First-principles data

iridium(IV) selenide (IrSe2) in P-3m1, #164 by r²SCAN+rVV10 -> average volume per atom 20 Å³/atom; vs experimental value: IrSe2 (Pnma): volume = 19.35 Å³/atom (diffraction)
H11N30ReSi18 in P1, #1 by DFT-r2SCAN -> average volume per atom 10 Å³/atom
AlAs2BaFeLi2P in Pmmn, #59 by DFT-r2SCAN -> average volume per atom 20 Å³/atom
F2RuS in P3121, #152 by r²SCAN+rVV10 -> average volume per atom 14 Å³/atom
SrRu2SiBi2 in P1 by DFT-r2SCAN -> average volume per atom 24 Å³/atom
CaAl3P3 in R3m by DFT-r2SCAN -> average volume per atom 21 Å³/atom
MoS3 in Pc by r²SCAN+rVV10 -> average volume per atom 20 Å³/atom
NiS5TiY in P-1, #2 by r²SCAN+rVV10 -> average volume per atom 20 Å³/atom
LaOsP in P4/nmm, #129 by r²SCAN+rVV10 -> average volume per atom 22 Å³/atom
Cu6InO8 in Fm-3m, #225 by r²SCAN+U -> average volume per atom 13 Å³/atom
As4GeHgIn2 in I-4, #82 by DFT-r2SCAN -> average volume per atom 27 Å³/atom
AgPdNbO4 in Imm2 by DFT-r2SCAN -> average volume per atom 13 Å³/atom
LiMn4Pt3 in Pmmm, #47 by DFT-r2SCAN -> average volume per atom 14 Å³/atom
FeGeMo in Pnma, #62 by DFT-r2SCAN -> average volume per atom 14 Å³/atom
BaMg2Te3 in Cc, #9 by DFT-r2SCAN -> average volume per atom 36 Å³/atom
CTi8 in Fm-3m, #225 by DFT-r2SCAN -> average volume per atom 16 Å³/atom
InN6W2Y in I-4m2, #119 by DFT-r2SCAN -> average volume per atom 14 Å³/atom
Tm2Cr2O7 in Cm by r²SCAN+U -> average volume per atom 14 Å³/atom
AgAu(OH)2 in Pnnm by r²SCAN+rVV10 -> average volume per atom 11 Å³/atom
As5Ba3WY in P-62m, #189 by DFT-r2SCAN -> average volume per atom 30 Å³/atom
NbO5Sc2 in P1, #1 by DFT-r2SCAN -> average volume per atom 12 Å³/atom
Mg7O8V in R-3m, #166 by r²SCAN+U -> average volume per atom 9 Å³/atom
LiMnN in Pmn21 by DFT (LDA) -> average volume per atom 9 Å³/atom
BMn2Pd2 in Cmmm, #65 by DFT-r2SCAN -> average volume per atom 14 Å³/atom